formula  symmetry  case  theory  share of the lattice thermal conductivity that is tunnelling between modes at 300 K by the Boltzmann equation in a learned potential [%]  share of the heat-carrying phonons' scattering that is by four-phonon collisions at 300 K by the Boltzmann equation in a learned potential [%]  free path beyond which half of the heat is carried at 300 K by the Boltzmann equation in a learned potential [nm]  lattice thermal conductivity along a at 300 K by the Boltzmann equation in a learned potential [W/(m K)]  lattice thermal conductivity along b at 300 K by the Boltzmann equation in a learned potential [W/(m K)]  lattice thermal conductivity along c at 300 K by the Boltzmann equation in a learned potential [W/(m K)]  observed
tetragonal ThAsH  I4₁md  temperature: 300  Boltzmann equation in PET-MAD, on a structure that the potential relaxed and DFT didn't  0.59  5.8  67.3  13.87  13.87  10.70  -
rhombohedral MgTiO₃  R3̄  temperature: 300  Boltzmann equation in PET-MAD, on a structure that the potential relaxed and DFT didn't  5.27  5.5  37.1  12.30  12.30  12.33  thermal conductivity 6.7 W/(m K) (ceramic, 298 K, 1.7% porosity), thermal conductivity 7.53 W/(m K) (commercial dielectric ceramic grade)
ZnGa2Te4  I-4  temperature: 300  Boltzmann equation in PET-MAD, on a structure that the potential relaxed and DFT didn't  0.68  6.9  104.2  5.85  5.85  6.64  -
Pt2TiO6  P321  temperature: 300  Boltzmann equation in PET-MAD, on a structure that the potential relaxed and DFT didn't  1.20  2.7  161.8  25.93  25.93  34.78  -
trigonal CaMg₂Bi₂  P3̄m1  temperature: 300, grain: 50  Boltzmann equation in PET-MAD, on a structure that the potential relaxed and DFT didn't  1.07  14.0  56.5  3.96  3.96  4.02  thermal conductivity 2.91 W/(m K) (polycrystal, 295 K, less the electrons' part, measured total less Wiedemann-Franz electronic part)
hexagonal NaGaSnP₂  P6₃mc  temperature: 300  Boltzmann equation in PET-MAD, on a structure that the potential relaxed and DFT didn't  1.24  12.3  32.8  8.15  8.15  1.53  -
LaZnGaP2O  P-3m1  temperature: 300  Boltzmann equation in PET-MAD, on a structure that the potential relaxed and DFT didn't  1.97  12.3  29.4  10.73  10.73  1.23  -
YPtAsO6  P312  temperature: 300  Boltzmann equation in PET-MAD, on a structure that the potential relaxed and DFT didn't  0.97  3.0  55.4  17.72  17.72  8.99  -